Calculated properties

[PBEsol] HfSe3, ultrathin sheet, lattice fixed to that of HfTe3 (remark: without LO-TO splitting): highest Γ-point phonon frequency = 290 cm⁻¹
[PBEsol] Al3P2As in P3m1, trigonal: volume per atom = 21.3 Å^3/atom
[LDA] NiO, sheet, -1.5% biaxial strain in its plane (remark: doubtful): workfunction = 5.10 eV
[CHGNet 0.3.0 (machine-learned potential)] Cu10ScSr in P6/mmm, hexagonal, pressurized to 8 GPa: volume per atom = 13.8 Å^3/atom
[rev-vdW-DF2] Al2B4N5P in Cm, -0.8% biaxial strain in the (001) plane: theoretical smallest valence-to-conduction band gap at the same k-point = 1.222 eV
[HSE06@PBE] GeSi5 in P3m1, trigonal, +1% (0001) biaxial strain: theoretical energy gap = 0.91 eV
[PBEsol] Ge3Si3N8 in C2, monoclinic, +1.5% (100) biaxial strain (remark: doubtful): mh* (harmonic average over directions) = 1.327 m0
[MACE-MPA-0 (machine-learned potential)] GaAg3O3 in R32, rhombohedral: volume per atom = 15.9 Å^3/atom
[PBE] ZnCdSe2 in P-4m2, tetragonal (remark: doubtful): relative permittivity εr (electronic contribution, averaged over directions) = 7.980, long-wavelength refractive index n∞ averaged over polarisation directions = 2.825
[PBE] Ag4AuNiSn2 in P-4m2 (remark: doubtful): electronic density of states at the Fermi level N(EF) = 0.359 states/eV per atom
[LDA] TeBr2 in P42/mnm, on the lattice of TeI2: theoretical energy gap = 0.28 eV
[PBE+D3(BJ)] Cd2STe in P63mc, hexagonal, ordered P3m1 structure with 50% unlike-atom pairs: energy relative to the P3m1 ordering with 25% unlike pairs = 2.444 meV/atom
[PBEsol] RhCo in P-6m2, +1% biaxial strain in the (0001) plane: minimum optical phonon frequency ω_min at the Γ point (imaginary modes negative) = 161.0 cm⁻¹
[HSE06] lacunar spinel AlMo4S8 in F-43m, cubic, pressurized to 4.5 GPa: largest on-site spin moment = 0.229 μB
[PET-MAD-S 1.6 (machine-learned potential)] Cs2CdPbH6 in Fm-3m: polycrystalline longitudinal elastic wave velocity vl = 3.141 km s⁻¹, transverse sound velocity vt of the polycrystalline aggregate = 1.848 km s⁻¹, θD from elastic constants = 235.3 K
[PBEsol] TiSrO3 in Amm2, orthorhombic, +0.8% strain applied along the [100] axis: volume per atom = 11.9 Å^3/atom; vs expt.: unstrained TiSrO3 (Pm-3m): volume 11.85 Å³/atom (diffraction)